DFT results

Task: estimate the DFT-LDA result for TiSnS4 in P-3m1 (+0.8% biaxial strain in the (0001) plane).
Answer: min. optical phonon freq. at Γ (imag. as negative) 31.77 cm⁻¹

Task: estimate the PET-OMat-S (machine-learned potential) result for alpha-cristobalite GeO2 in P41212 (+2.4% biaxial strain in the (001) plane).
Answer: min. optical phonon freq. at Γ (imag. as negative) 52.39 cm⁻¹

Q: What does GGA-PBE give for Hf2InCsO6 in P4/mmm (under 9 GPa pressure)?
A: The min. optical phonon freq. at Γ (imag. as negative) is -176.3 cm⁻¹.

Task: estimate the DFT-LDA result for MgGeN2 in R3m (-1% isotropic strain within the (0001) plane) (remark: doubtful).
Answer: min. optical phonon freq. at Γ (imag. as negative) 158.7 cm⁻¹

Q: What does GGA-PBEsol give for Mg8S5Se3 in P3m1?
A: The min. optical phonon freq. at Γ (imag. as negative) is 26.85 cm⁻¹, the orientationally averaged electronic relative permittivity εr,∞ is 4.396, the polarization-averaged long-wavelength refractive index is 2.097 and the linear birefringence (e-ray index minus o-ray index) is 0.004.

When unstrained CdCO3 (R-3c) is measured, the refractive index is 1.605 (at 589 nm, along c, tabulated mineral optical data).
Q: What does r2SCAN meta-GGA give for calcite-type CdCO3 (-3.6% isotropic strain within the (10-10) plane)?
A: The min. optical phonon freq. at Γ (imag. as negative) is 71.58 cm⁻¹, the orientationally averaged electronic relative permittivity εr,∞ is 3.169 and the polarization-averaged long-wavelength refractive index is 1.780.

Q: What does GGA-PBEsol give for TlScS2 in P6_3/mmc?
A: The min. optical phonon freq. at Γ (imag. as negative) is 35.07 cm⁻¹, the orientationally averaged electronic relative permittivity εr,∞ is 9.388 and the polarization-averaged long-wavelength refractive index is 3.064.

Q: What does SevenNet-l3i5 (machine-learned potential) give for BiTlSSe in P4/mmm?
A: The min. optical phonon freq. at Γ (imag. as negative) is -168.1 cm⁻¹.

Task: estimate the r2SCAN+D3(BJ) result for Al4TeSeS2 in P3m1 (under 3 GPa pressure).
Answer: min. optical phonon freq. at Γ (imag. as negative) 34.80 cm⁻¹

Q: What does r2SCAN meta-GGA give for Nb2TaC3 in Immm (+1% isotropic strain within the (001) plane)?
A: The min. optical phonon freq. at Γ (imag. as negative) is 123.4 cm⁻¹.

Q: What does r2SCAN meta-GGA give for GeC in P3m1 ((0001) plane strained biaxially by -4.5%, remaining dimensions unchanged)?
A: The min. optical phonon freq. at Γ (imag. as negative) is 106.3 cm⁻¹.

Task: estimate the GGA-PBEsol result for Ge2SnTiO6 in P4mm.
Answer: min. optical phonon freq. at Γ (imag. as negative) -169.3 cm⁻¹, orientationally averaged electronic relative permittivity εr,∞ 6.238, polarization-averaged long-wavelength refractive index 2.498 and linear birefringence (e-ray index minus o-ray index) -0.093

Task: estimate the GGA-PBEsol result for AlAgCs2F6 in Fm-3m.
Answer: min. optical phonon freq. at Γ (imag. as negative) 75.05 cm⁻¹

Task: estimate the PBE+D3(BJ) result for a freestanding sheet of Sb2S3.
Answer: min. optical phonon freq. at Γ (imag. as negative) 57.93 cm⁻¹

Task: estimate the SevenNet-l3i5 (machine-learned potential) result for Al2YLaO6 in I-42m.
Answer: min. optical phonon freq. at Γ (imag. as negative) -129.5 cm⁻¹

Task: estimate the PBE+D3 result for PbCsClBr2 in P4/mmm.
Answer: min. optical phonon freq. at Γ (imag. as negative) -26.09 cm⁻¹

Task: estimate the PET-OMAD-S (machine-learned potential) result for TiZrHf2Si4 in Pm.
Answer: min. optical phonon freq. at Γ (imag. as negative) 110.5 cm⁻¹

Task: estimate the GGA-PBEsol result for Ba2CuO2Cl in R-3m (+2% biaxial strain in the (0001) plane, other dimensions held).
Answer: min. optical phonon freq. at Γ (imag. as negative) 42.90 cm⁻¹, orientationally averaged electronic relative permittivity εr,∞ 3.702, polarization-averaged long-wavelength refractive index 1.924 and linear birefringence (e-ray index minus o-ray index) -0.090

Q: What does SevenNet-0 (machine-learned potential) give for Co12Hf2P7 in P-6?
A: The min. optical phonon freq. at Γ (imag. as negative) is -59.03 cm⁻¹.

Task: estimate the MACE-MPA-0 (machine-learned potential) result for BiCaLi in F-43m.
Answer: min. optical phonon freq. at Γ (imag. as negative) 156.8 cm⁻¹

Task: estimate the MACE-MPA-0 (machine-learned potential) result for CsCNO in Pnma.
Answer: min. optical phonon freq. at Γ (imag. as negative) 28.93 cm⁻¹

Q: What does r2SCAN meta-GGA give for TaH2 in Fm-3m?
A: The min. optical phonon freq. at Γ (imag. as negative) is 1044 cm⁻¹.

Task: estimate the CHGNet 0.3.0 (machine-learned potential) result for Nb3GeS4O in P-6m2.
Answer: min. optical phonon freq. at Γ (imag. as negative) 72.68 cm⁻¹

Task: estimate the SevenNet-l3i5 (machine-learned potential) result for Ru3Cu in R-3m.
Answer: min. optical phonon freq. at Γ (imag. as negative) 80.49 cm⁻¹